Simulation summary

| Formula | Space group | Case | lab value | Functional | Remark | Mean atomic volume [Å³ per atom] |
|---|---|---|---|---|---|---|
| TiSiO4 | C2 | - | - | DFT (PBEsol) | - | 15 |
| ordered Mg$_{0.5}$Cd$_{0.5}$CuO$_{2}$ | Pm, #6 | - | - | DFT (PBE) | doubtful: the cell isn't fully relaxed | 13 |
| ordered Ga$_{0.5}$Al$_{0.5}$N | P3m1, #156 | (10$\bar{1}$0) biaxial strain, ε = -2.4% | - | PET-MAD-S 1.6 (machine-learned potential) | - | 11 |
| B$_{2}$Te$_{5}$ | I4/m, #87 | - | - | PBE+D3(BJ) | - | 26 |
| NbW$_{3}$Si$_{8}$ | Immm, #71 | - | - | DFT (PBE) | - | 14 |
| ordered Si$_{0.625}$Ge$_{0.375}$ | P$\bar{4}$3m, #215 | (110) biaxial strain, ε = -1% | - | DFT (PBEsol) | - | 21 |
| GaBN$_{2}$ | P3m1, #156 | (0001) biaxial strain, ε = +1.6% | - | MACE-MPA-0 (machine-learned potential) | - | 9 |
| NbMo$_{3}$S$_{7}$Se | P3m1, #156 | (0001) biaxial strain, ε = +0.5% | - | GFN1-xTB (tight binding) | doubtful: it relaxed to a cell whose proportions differ from the given one's by over 8% | 18 |
| ZrPtGe | F$\bar{4}$3m, #216 | - | ZrPtGe (Pnma): volume 16.91 Å³/atom (295 K, diffraction) | DFT (PBE) | doubtful | 20 |
| CsKMgSe$_{2}$ | P$\bar{4}$m2, #115 | P = 4.5 GPa | - | SevenNet-0+D3(BJ) (machine-learned potential) | - | 30 |
| In$_{2}$B$_{2}$N$_{3}$As | Cm, #8 | - | - | rev-vdW-DF2 | - | 13 |
| rutile-type palladium difluoride | P4$_{2}$/mnm, #136 | - | volume 13.64 Å³/atom (diffraction) | PET-OMat-S (machine-learned potential) | - | 14 |
| YGa$_{2}$AlN$_{4}$ | P$\bar{4}$2m, #111 | - | - | WC | - | 13 |
| rock-salt carborundum | Fm$\bar{3}$m, #225 | - | SiC (R3m): volume 10.33 Å³/atom (diffraction) | SevenNet-l3i5 (machine-learned potential) | - | 8 |
| BeCd$_{2}$ZnSe$_{4}$ | Pm, #6 | - | - | MACE-MPA-0 (machine-learned potential) | - | 25 |
| Ta$_{3}$VO$_{10}$ | Amm2, #38 | (100) biaxial strain, ε = +0.75% | - | PET-MAD-S 1.6 (machine-learned potential) | - | 16 |
| Pb$_{2}$ZrRuO$_{6}$ | P4/mmm, #123 | - | - | DFT (LDA) | - | 13 |
| zinc-blende CdS | F-43m | -0.75% biaxial strain in the (110) plane | unstrained CdS (F-43m): volume 24.81 Å³/atom (diffraction) | DFT (PBEsol) | - | 25 |
| lead(II) zirconate (PbZrO$_{3}$) | P4mm, #99 | - | PbZrO3 (Pbam): volume 14.25 Å³/atom (300 K, diffraction) | AM05 | - | 15 |
| ordered GaSe$_{0.5}$S$_{0.5}$ | P$\bar{6}$m2, #187 | P = 1 GPa | - | PBE+D3(BJ) | - | 22 |
| Zn4S3Se | P3m1 | - | - | DFT (PBEsol) | - | 20 |
| ordered In$_{0.25}$Ga$_{0.5}$Sc$_{0.25}$N | P3m1, #156 | [0001] axis strained uniaxially by +0.5% | - | CHGNet 0.3.0 (machine-learned potential) | - | 13 |
| Ti$_{4}$AlC$_{2}$As | P$\bar{6}$m2, #187 | - | - | MACE-MPA-0 (machine-learned potential) | - | 14 |
| ordered Cd$_{0.25}$Hg$_{0.25}$Zn$_{0.5}$S | P3m1, #156 | (0001) biaxial strain, ε = +1% | - | DFT (r2SCAN) | - | 23 |
| silicon(IV) oxide (SiO$_{2}$) | Pccn, #56 | - | SiO2 (P3121): volume 12.56 Å³/atom (diffraction) | DFT (r2SCAN) | - | 14 |
| ordered W$_{0.5}$Mo$_{0.5}$Ni | Pmm2, #25 | (100) biaxial strain, ε = +0.8% | - | LAK | - | 14 |
| Mn$_{2}$Sb$_{2}$O$_{5}$ | P$\bar{3}$m1, #164 | P = 1.5 GPa | - | rev-vdW-DF2 | - | 13 |
| zinc silicon nitride (ZnSiN$_{2}$) | R3m, #160 | - | - | MACE-MPA-0 (machine-learned potential) | - | 11 |
| ordered MoSe$_{1.5}$Te$_{0.5}$ | P3m1, #156 | P3m1-ordered, unlike-pair fraction 24% | - | DFT (LDA) | - | 21 |
| KLaHfSnO$_{6}$ | P4mm, #99 | - | - | MACE-MPA-0 (machine-learned potential) | - | 14 |
| Co$_{2}$NiGaN | P4/mmm, #123 | - | - | DFT (PBEsol) | - | 10 |
| orthorhombic caesium lead chloride | Pnma, #62 | - | CsPbCl3 (Pm-3m): volume 35.22 Å³/atom (diffraction) | DFT (PBE) | - | 35 |